Computed values

| Formula | Space group | System | Functional | Remark | Result | experimental value |
|---|---|---|---|---|---|---|
| HfH2Se2 | C2/m | (010) surface, 11.4 Å film | r²SCAN+SOC | doubtful: it includes the strain energy of another functional's geometry | E_surf 0.45 J/m^2 | - |
| tetragonal Ir1 Nb2 Pd1 | P4/mmm | (1 1 0)-oriented surface, film 7.9 angstroms in thickness | r2SCAN | - | E_surf 2.41 J/m^2 | - |
| rhombohedral Cl6 K1 La1 Na2 | R3 | neutral Cl vacancy (site 2 of 2), 30-atom host supercell | r2SCAN | - | net spin magnetic moment per cell 1 Bohr magnetons; max. atomic spin moment ms 0.213 Bohr magnetons | - |
| orthorhombic Au2 Co3 Cu2 N2 Ni1 | Fmmm | - | LDA | doubtful: it includes the strain energy of another functional's geometry | enthalpy of formation -0.11 eV/atom | - |
| orthorhombic Ge2 Hg1 Ni8 Zn5 | Cmmm | - | PET-OMat-S (machine-learned potential) | - | bulk elastic modulus 143 GPa | - |
| γ′-TaCo3 | - | Ta-site Ga, on 1 of 8 sublattice sites | HISS | - | electronic DOS in a window of about ±0.4 eV centered on the Fermi energy 0.236 states/eV per atom | - |
| monoclinic Ga1 La1 Se1 Te1 | Pm | - | MS2 | doubtful: it includes the strain energy of another functional's geometry | enthalpy of formation -1.26 eV/atom | - |
| rhombohedral Bi1 O12 Y6 | R-3 | O-site S (3-fold site), 4.17% S-doped | r2SCAN | - | electronic DOS in a window of about ±0.4 eV centered on the Fermi energy 0.001 states/eV per atom | - |
| cubic O6 Ra2 Te1 Zn1 | Fm-3m | Zn-site Ga, on 1 of 4 sublattice sites | HSE06 | doubtful | net spin magnetic moment per cell 0.000 Bohr magnetons; max. atomic spin moment ms 0.000 Bohr magnetons | - |
| triclinic Sb2 Se1 Te2 | P-1 | 2D sheet, number of layers: 2 | HSE06+D3 | - | calculated smallest direct gap 0.766 eV | bulk Sb2 Se1 Te2 (alloy, R-3m): band gap = 0.42 eV (98 K, FTIR) |
| BaZnHgAlGe | C2 | - | PBEsol | - | volume 22.7 Å³ per atom | - |
| MgLa2Co2 | Immm | - | AM05 | - | electronic DOS in a window of about ±0.2 eV centered on the Fermi energy 0.786 states/eV per atom | - |
| tetragonal Al3 Co2 Rh1 | P4/mmm | - | MACE-MPA-0 (machine-learned potential) | - | volume 12.3 Å³ per atom | - |
| orthorhombic Cu1 Hf1 S3 Tl1 | Cmcm | (1 1 0)-oriented surface, film 3.5 angstroms in thickness | r2SCAN | - | IP 4.54 eV | - |
| beta-GaS | - | S-site Sb, on 1 of 16 sublattice sites | rVV10 | doubtful | net spin magnetic moment per cell 0.312 Bohr magnetons; max. atomic spin moment ms 0.087 Bohr magnetons | - |
| orthorhombic CsMnO4 | - | (0 0 1)-oriented surface, film 7.9 angstroms in thickness | MACE-MPA-0 (machine-learned potential) | - | E_surf 0.17 J/m^2 | - |